According to rev-vdW-DF2, AlB₅N₆ [Amm2, No. 38] (under 2 GPa) has a volume of 9.4 Å^3/atom.
According to rev-vdW-DF2, ordered In₀.₅Ga₀.₅Se [R3m, No. 160] has a GH of 16.19 GPa, a Young's modulus (Voigt–Reuss–Hill average) of 40.51 GPa, an elastic tensor component C11 of 72.21 GPa, an elastic tensor component C12 of 20.59 GPa and an elastic tensor component C13 of 11.51 GPa.
At the r2SCAN+rVV10 level, ZrWC [P4₂/mcm, No. 132] shows a computed band gap of 0.00 eV.
According to r2SCAN, Ti₂PdNiSi₄ [Pm, No. 6] (uniaxial ε_[001] = +3.6%, ε⊥ = 0) has a density of states within about 0.2 eV of the Fermi energy of 0.441 states/eV per atom.
According to rigid-ion Morse (force field), MgZnGe2O6 [R3] (-1.6% uniaxial strain along [11-20]) has a ΔE vs. the undeformed cell of 2.388 meV per atom and an axial stress under uniaxial loading (tensile positive) of -4.881 GPa.
According to r2SCAN+D3(BJ)-ATM, KLaHf₂O₆ [P4/mmm, No. 123] has a volume of 13.8 Å^3/atom.
At the r2SCAN level, Mn₃Co₃Pt₂ [P4mm, No. 99] (remark: not the ground state) shows a computed band gap of 0.00 eV.
According to r2SCAN+SOC, Ta2CSi [Pmmn] has a density of states within about 0.2 eV of the Fermi energy of 0.456 states/eV per atom.
When In0.5Ga0.5P (alloy, F-43m) is measured, the band gap is 1.9 eV (295 K). According to HSE06, ordered In₀.₅Ga₀.₅P [P3m1, No. 156] has a computed minimum direct band gap of 1.462 eV.
At the PBEsol level, Cd3HgZnSe5 [Cm] shows a computed band gap of 0.19 eV.
At the MACE-MPA-0 (machine-learned potential) level, Ni₃Fe [P-6m2, No. 187] shows an enthalpy of formation of -0.01 eV per atom.
Experiment gives ZnSe (F-43m) a volume of 22.55 Å³/atom (diffraction). According to LDA, sphalerite ZnSe has a volume of 21.6 Å^3/atom.
According to PBEsol, Ce₃ZrO₈ [C2/c, No. 15] ((010) biaxial strain, ε = +2.4%) has a ΔE vs. the undeformed cell of 15.92 meV per atom and an average in-plane stress (σxx + σyy)/2 (tensile > 0) of 7.920 GPa.
As measured, SbNbO4 (Pna21) has a volume of 13.47 Å³/atom (diffraction). At the PBEsol level, SbNbO4 [P21/c] (started as P21/c) shows a volume of 13.6 Å^3/atom.
At the PET-OMat-S+D3(BJ) (machine-learned potential) level, ZnSiN₂ [R3m, No. 160] shows a volume of 10.5 Å^3/atom.
According to PET-OMat-S (machine-learned potential), Cs2HfZrBr6 [P-3m1] has an elastic tensor component C44 of 8.07 GPa, a Voigt-Reuss-Hill Poisson ratio ν_VRH of 0.267, a longitudinal wave velocity of the polycrystalline aggregate of 2.292 km s⁻¹, a vt (polycrystal) of 1.292 km s⁻¹ and an elastic Debye temperature θD of 130.9 K.